At the DFT-PBE level, a (110) film of AlP (about 8 Å thick, with Sb for the outermost P) shows a calculated energy band gap of 0.17 eV.

At the DFT-PBEsol level, the ordered Ga0.25Al0.75As(11-20) surface (#164) (5.6 Å film) (remark: doubtful: the gap is so narrow that the bands may be crossed or inverted) shows a calculated energy band gap of 0.03 eV. In the lab, bulk Ga0.25Al0.75As (alloy, F-43m) shows a band gap of 2.0 eV (300 K, indirect, Schottky barrier photoresponse).

According to vdW-DF-C09, the W5Mo2(110) surface (#12) (4.3 Å film) has a calculated energy band gap of 0.00 eV.

According to WC, the (101) surface of Bi2O2Se (I4/mmm) (11.1 Å film) has a calculated energy band gap of 1.32 eV.

According to DFT (LDA), the Hf3WO8(100) surface (#65) (6.8 Å film) has a calculated energy band gap of 0.00 eV.

At the HSEsol level, a sheet of 2H-WTe2 (P63/mmc) (3 layers) shows a calculated energy band gap of 1.34 eV. Experiment gives WTe2 (1T') a band gap of 0.06 eV (monolayer, film, epitaxial, approximate, spin-orbit gap, STS and ARPES).

According to HSE06@PBE, ilmenite-type ZnSnO3 (R-3) has a calculated energy band gap of 2.97 eV. In the lab, it shows an optical gap of 3.7 eV (at an unstated temperature, by optical absorption).

At the DFT-HSE06 level, rhombohedral perovskite BaTiO3 shows a calculated energy band gap of 3.56 eV. Measurements on BaTiO3 (perovskite, P4mm) find a band gap of 3.3 eV (approximate).

According to HSE06@PBE, the wurtzite MgTe(10-10) surface (4.0 Å film) has a calculated energy band gap of 3.60 eV. When bulk MgTe (β, wurtzite, P63mc) is measured, the band gap is 3.49 eV (direct).

According to DFT-PBE, the Sc2PtLi(110) surface (#225) (9.3 Å film) has a calculated energy band gap of 0.00 eV.

At the DFT-HSE06 level, AlGaO3 (#6) shows a calculated energy band gap of 4.65 eV. Experimentally, AlGaO3 (alloy, R-3c) has a band gap of 6.45 eV (film, XPS energy-loss onset).

According to GFN1-xTB (tight binding), spinel GeSi2N4 has a calculated energy band gap of 3.08 eV.

At the DFT (LDA) level, Heusler MnRh2Sn (Fm-3m) shows a calculated energy band gap of 0.00 eV.

According to MS2, GeH (#164) has a calculated energy band gap of 1.48 eV.

At the HSEsol level, the TiSiO4(100) surface (#65) (9.4 Å film) shows a calculated energy band gap of 2.10 eV.

According to PBE+D3(BJ), 2H-AlN has a calculated energy band gap of 4.31 eV. As measured, it has a band gap of 6.2 eV (wurtzite, 298 K).